Measurements on CaAuP (P63/mmc) find a volume of 20.47 Å³/atom (diffraction). At the MS-B86bl level, CaAuP (space group Cmcm) shows a cell volume per atom of 21 Å³ per atom.
According to HSE06, Al4Ir5Hf (space group P4/mmm) has a cell volume per atom of 14 Å³ per atom.
At the PET-OMAD-S (machine-learned potential) level, LaNa2Ba (space group P4/mmm) shows a cell volume per atom of 40 Å³ per atom.
According to r2SCAN, ordered Sc0.5In0.25Al0.25N (space group P2/m) has a cell volume per atom of 11 Å³ per atom.
According to HISS, Ta5Ru (space group Cmmm) has a cell volume per atom of 17 Å³ per atom.
According to PBEsol, TlNaTe2 (space group R-3m) has a cell volume per atom of 31 Å³ per atom.
At the BLYP level, GaCuPdMg (space group F-43m) shows a cell volume per atom of 16 Å³ per atom.
At the r2SCAN+D4 level, ordered Ba0.5Sr0.5Al0.5Ga1.5O4 (space group P3) shows a cell volume per atom of 14 Å³ per atom.
At the HSE06 level, Al2ScCNO (space group R-3m) (+3% axial strain in the [11-20] direction) shows a cell volume per atom of 11 Å³ per atom.
At the SCAN+rVV10 level, YPdCu2 (space group Fm-3m) shows a cell volume per atom of 16 Å³ per atom.
According to PET-OMAD-S (machine-learned potential), Al2CO (aluminum monoxycarbide) (space group I-42d) (-1% axial strain in the [100] direction) has a cell volume per atom of 11 Å³ per atom.
According to BEEF-vdW, Ga3GeCN3 (space group Pm) (at 1.5 GPa) has a cell volume per atom of 12 Å³ per atom.
According to r2SCAN, Al2Cu2NiIrTi2 (space group P-4m2) has a cell volume per atom of 13 Å³ per atom.
As measured, CdTi2 (I4/mmm) has a volume of 18.36 Å³/atom (diffraction). At the OFR2 level, CdTi2 (space group P6_3/mmc) shows a cell volume per atom of 18 Å³ per atom.
As measured, unstrained AlAs (F-43m) has a volume of 22.67 Å³/atom (diffraction). According to PBEsol, NiAs-type aluminum arsenide (-1% axial strain in the [0001] direction) has a cell volume per atom of 18 Å³ per atom.
According to SevenNet-0 (machine-learned potential), SrHfO3 (strontium hafnate) (space group C2/m) has a cell volume per atom of 15 Å³ per atom.
At the HISS level, SrCuO2 (space group Cmcm) shows a cell volume per atom of 14 Å³ per atom.
According to PBEsol, Ni8VNb3 (space group Immm) (remark: doubtful: it relaxed to a cell whose proportions differ from the given one's by over 8%) has a cell volume per atom of 12 Å³ per atom.
According to PBEsol, Zr2N (space group P4_2/mnm) has a cell volume per atom of 16 Å³ per atom.
At the HISS+SOC level, ordered Cd0.5Zn0.5S0.25Se0.75 (space group R3m) shows a cell volume per atom of 25 Å³ per atom.
At the MACE-MPA-0 (machine-learned potential) level, CuPt4 (space group I4/mmm) shows a cell volume per atom of 15 Å³ per atom.
According to r2SCAN, PtPdCa2H8 (space group C2/m) has a cell volume per atom of 11 Å³ per atom.
Experimentally, NaNCO (R3m) has a volume of 13.93 Å³/atom (diffraction). According to HSE06, NaNCO (space group R3m) has a cell volume per atom of 14 Å³ per atom.
At the PBEsol+SOC level, Al2HfSi (space group I-4m2) shows a cell volume per atom of 16 Å³ per atom.